First-principles data

## BaCaPCl (R3m)
PET-MAD-S 1.6 (machine-learned potential) results
average volume per atom: 30.4 Å³ per atom

## Pd₁₂AuSn₃ (P4/mmm), under uniaxial strain of +2% in the [001] direction
PBEsol results
average volume per atom: 15.6 Å³ per atom

## SiC (P4₁22)
r2SCAN results
average volume per atom: 11.1 Å³ per atom
measured: SiC (R3m): volume 10.36 Å³/atom (diffraction)

## NiZnC₄N₄ (P4₂/mcm), at 3 GPa
r2SCAN results
average volume per atom: 16.1 Å³ per atom

## TaTi3C2Si2 (Pmm2)
MS0 results
average volume per atom: 13.8 Å³ per atom

## TeS (P63mc)
PET-MAD-S 1.6 (machine-learned potential) results
average volume per atom: 38.9 Å³ per atom

## scheelite-type LuVO4 (I41/a)
PET-OMat-S (machine-learned potential) results
average volume per atom: 11.6 Å³ per atom
measured: LuVO4 (I41/amd): volume 12.80 Å³/atom (298 K, diffraction)

## SrV2O6 (P-31m)
PBEsol results
average volume per atom: 12.6 Å³ per atom
measured: SrV2O6 (Pnma): volume 12.49 Å³/atom (diffraction)

## PdNi₄Cu₄In₃ (P3m1), at 3 GPa
PET-OMat-S (machine-learned potential) results
average volume per atom: 13.7 Å³ per atom

## Sc₄RhAu₂Ga (R-3m), at 4.5 GPa
PBEsol results
average volume per atom: 17.5 Å³ per atom

## Hf₂SnS₄Te₂ (P3m1), -0.8% isotropic strain within the (0001) plane
r2SCAN+D3(BJ) results
average volume per atom: 25.0 Å³ per atom

## PdPt₅ (C2/m), at 7.5 GPa
MACE-MPA-0 (machine-learned potential) results
average volume per atom: 15.2 Å³ per atom

## IrCo₂Ni₂ (P4/n)
PBEsol results
average volume per atom: 11.1 Å³ per atom

## Hg₃STe₂ (C2), C2 configuration, 48% heteroatomic pairs
r2SCAN results
average volume per atom: 31.4 Å³ per atom

## Nb2Ti4Mo3 (P-3m1)
r2SCAN results
average volume per atom: 16.5 Å³ per atom

## LaAu₂AlO₄ (C2/m)
HSE06 results
average volume per atom: 14.9 Å³ per atom

## AgNCO (P2₁/m)
r2SCAN+D3(BJ) results
average volume per atom: 14.1 Å³ per atom
measured: volume 14.89 Å³/atom (diffraction)

## Pt₂Ni₃ (I4/mmm)
PBEsol results
average volume per atom: 12.4 Å³ per atom

## Ag₂HgSiS₃Te (Cm), -2% isotropic strain within the (010) plane
HSE06 results
average volume per atom: 24.2 Å³ per atom

## Ti₃IrCo₂ (P-3m1)
PBEsol results
average volume per atom: 13.4 Å³ per atom

## HfVCoSi₂ (I-4m2)
MACE-MPA-0 (machine-learned potential) results
average volume per atom: 15.4 Å³ per atom

## C₇H₇NO₂S₄ (P2₁/c)
rVV10 results
average volume per atom: 12.0 Å³ per atom
measured: volume 11.97 Å³/atom (100 K, diffraction)

## MnPt4Cd3 (Pmmm)
MACE-MPA-0 (machine-learned potential) results
average volume per atom: 16.9 Å³ per atom

## In5GaN4Sb2 (Pmm2)
PET-MAD-S 1.6 (machine-learned potential) results
average volume per atom: 20.1 Å³ per atom